Q: What does r2SCAN, Reuss's bound at 300 K give for Re<sub>2</sub>P [Pnma]?
A: The compression modulus is 303 GPa.
In the lab, it shows a bulk modulus of 304 GPa (powder).

Task: estimate the HSEsol result for rock-salt LiCl.
Answer: compression modulus 36 GPa
When it is measured, the bulk modulus is 28.73 GPa (rock salt, 300 K, adiabatic, ultrasonic pulse).

Task: estimate the vdW-DF-cx result for α-NiS.
Answer: compression modulus 152 GPa
In the lab, it shows a bulk modulus of 156 GPa (NiAs type, isothermal, powder XRD).

Q: What does r²SCAN give for NaCl-type CaTe?
A: The compression modulus is 40 GPa.
In experiments on it, the bulk modulus is 42 GPa (NaCl type, mean cation polyhedral modulus, equals crystal's by symmetry).

Q: What does r2SCAN+D4 give for geikielite (MgTiO<sub>3</sub>)?
A: The compression modulus is 181 GPa.
In experiments on it, the bulk modulus is 161 GPa (single crystal, high-pressure single-crystal X-ray diffraction).

Q: What does vdW-DF2 give for fcc Ca [Fm-3m]?
A: The compression modulus is 17 GPa.
Experimentally, Ca (Fm-3m) has a bulk modulus of 17.5 GPa (298 K).

Task: estimate the revPBE result for perovskite KNiF<sub>3</sub> [Pm-3m].
Answer: compression modulus 64 GPa
Experimentally, KNiF3 (Pm-3m) has a bulk modulus of 85.07 GPa (perovskite, 298 K, adiabatic, ultrasonic pulse).

Task: estimate the LDA, Reuss's bound, as under hydrostatic pressure result for fayalite (Fe<sub>2</sub>SiO<sub>4</sub>).
Answer: compression modulus 145 GPa
Experimentally, it has a bulk modulus of 137.9 GPa (olivine, single crystal, 298 K, adiabatic, Hill average of single-crystal constants, resonance).

Q: What does PBE0 give for AlB2-type VB2 [P6/mmm]?
A: The compression modulus is 317 GPa.
In the lab, VB2 (P6/mmm) shows a bulk modulus of 262 GPa (high-pressure X-ray diffraction).

Q: What does RPBE, Reuss's bound, as under hydrostatic pressure give for Ca2CuO3 [Immm]?
A: The compression modulus is 96 GPa.

Q: What does revPBE give for zircon-type ZrSiO<sub>4</sub>?
A: The compression modulus is 193 GPa.
Experimentally, it has a bulk modulus of 230 GPa (zircon, tetragonal, earlier measurement).

Q: What does vdW-DF3-opt2 give for ZrNiSn half-Heusler?
A: The compression modulus is 129 GPa.

Task: estimate the vdW-DF-cx, Reuss's bound, as under hydrostatic pressure result for CuSe3Br [Pmna].
Answer: compression modulus 18 GPa

Q: What does rVV10 give for fcc Pd?
A: The compression modulus is 159 GPa.
In the lab, Pd (Fm-3m) shows a bulk modulus of 176 GPa (cast).

Task: estimate the optB88-vdW result for Cr3Si-type Mo<sub>3</sub>Si.
Answer: compression modulus 246 GPa

Q: What does vdW-DF2 give for CaZn<sub>2</sub> [Imma]?
A: The compression modulus is 35 GPa.